DFT results

YS [Fm-3m], on the lattice of LaS by HSE06 => computed band-gap energy 0.00 eV [observed: unstrained YS (Fm-3m): band gap 0 eV (a metal, no gap)]
cubic IrCo [Pm-3m], using the IrAl cell parameters by PBEsol+DMFT => maximum dynamically screened moment of a d shell in the paramagnetic state 1.094 μ_B, maximum short-time (τ = 0) d-shell moment 1.742 μ_B, quasiparticle mass enhancement 2.470
tetragonal Mg4ZrAg5 [P4/mmm], ε_biax = -0.5% in the (110) plane by vdW-DF3-opt1 => D(E) averaged from about 0.2 eV below to about 0.2 eV above E_F 0.483 states/eV per atom
rhombohedral PtPd2Ge4 [R-3m] by r2SCAN => average volume per atom 17.5 Å^3/atom
orthorhombic V8Al [Immm] by r2SCAN => D(E) averaged from about 0.2 eV below to about 0.2 eV above E_F 1.272 states/eV per atom
monoclinic CoMo2Si2 [C2/m] by PET-OMat-S (machine-learned potential) => bulk modulus B_0 220 GPa
KZn2I5 [C2] by SevenNet-l3i5 (machine-learned potential) => heat of formation -0.93 eV atom⁻¹
AgP2BiSe6, 2D sheet by LDA => electron band mass 0.16 m_e
tetragonal InSbSe2 [P4/mmm] by MACE-MPA-0 (machine-learned potential) => heat of formation -0.25 eV atom⁻¹
NpS [Pm-3m] by PBEsol+D3(BJ) => average volume per atom 17.5 Å^3/atom
CsAuTeSe2 [C2/c] by OFR2 => hole effective mass m_h* harmonically averaged over directions 0.522 m_e
tetragonal CaCoSb2 [P4/nmm] by r2SCAN => net spin moment 0.24 Bohr magnetons per atom
monoclinic TaNb2Ru8Co [Cm] by MACE-MPA-0 (machine-learned potential) => bulk modulus B_0 257 GPa
trigonal MgLaNi2Ga2 [P-3m1], ε_biax = +0.8% in the (0001) plane by r2SCAN => ε_⊥ (normal to the (0001) plane) -0.473 %
orthorhombic AgCNS [Pnnm], +2% uniaxial strain along [001] by PBEsol => electron band mass 0.63 m_e
hexagonal RhPdAs [P-62m], ε_[0001] = +2%, uniaxial by HSE06 => D(E) averaged from about 0.2 eV below to about 0.2 eV above E_F 0.174 states/eV per atom
orthorhombic Ge3SeTe2 [Pmmn] by HSE06 => average volume per atom 25.9 Å^3/atom
trigonal YGeTaO6 [P312] by r2SCAN => energy relative to the P-31c ordering 2.263 meV/atom
monoclinic AgCuIn2Se2Te2 [C2] by PBEsol => average volume per atom 28.4 Å^3/atom
orthorhombic ReFe2Si3 [Cmmm] by vdW-DF2 (remark: doubtful: it includes the strain energy of another functional's geometry) => heat of formation 0.13 eV atom⁻¹
cubic Cu2CoSn [F-43m], using the Au2CoSn cell parameters by HSE06 => computed band-gap energy 0.00 eV
AlGeTe3 [P-31m] by r2SCAN+rVV10 (remark: doubtful: it includes the strain energy of another functional's geometry) => heat of formation -0.29 eV atom⁻¹
tetragonal MoFe2Pt3 [P4/mmm], ε_biax = -2.4% in the (001) plane by OFR2 => net spin moment 1.08 Bohr magnetons per atom
AlB2-type TiB2 [P6/mmm], +3.6% uniaxial strain along [11-20], other dimensions held by rSCAN => computed band-gap energy 0.00 eV [observed: unstrained TiB2 (P6/mmm): band gap 0 eV (a metal, no gap)]
orthorhombic RbAg3Cl6 [Cmmm] by r2SCAN => average volume per atom 26.3 Å^3/atom
tetragonal IrCo8 [I4/mmm] by r2SCAN-L (remark: doubtful: it includes the strain energy of another functional's geometry) => heat of formation 0.04 eV atom⁻¹
hexagonal Nb6FeSb2 [P-62m], using the Zr6FeSb2 cell parameters by PBEsol+DMFT => computed band-gap energy 0.00 eV
monoclinic Sc3SbSe2Te4 [Pm] by BEEF-vdW => threshold energy for strong absorption (10 per micrometer) 1.592 eV, optical reflectance for 589 nm light 45.81 %, refractive index n (λ = 589 nm) 4.194, refractive index n (λ = 193 nm) 1.534, imaginary part of the refractive index at 193 nm 1.388
cubic antiperovskite Ca3GeO, ε_biax = +2% in the (001) plane by HSE06 => computed E_g (direct) 0.385 eV [observed: Ca3GeO (Imma): optical gap 0.8 eV (from a Tauc plot for a direct gap, at room temperature, by diffuse reflectance, on a pressed powder)]
monoclinic C6Br3F3 [C2/c] by PET-MAD-S 1.6 (machine-learned potential) (remark: doubtful: it includes the strain energy of another functional's geometry) => heat of formation -0.46 eV atom⁻¹
Pt4NiCd [P4/mmm] by PBEsol+SOC (remark: doubtful) => net spin moment 0.20 Bohr magnetons per atom
SrBaSb [I4/mmm] by PET-MAD-S 1.6 (machine-learned potential) => heat of formation -1.06 eV atom⁻¹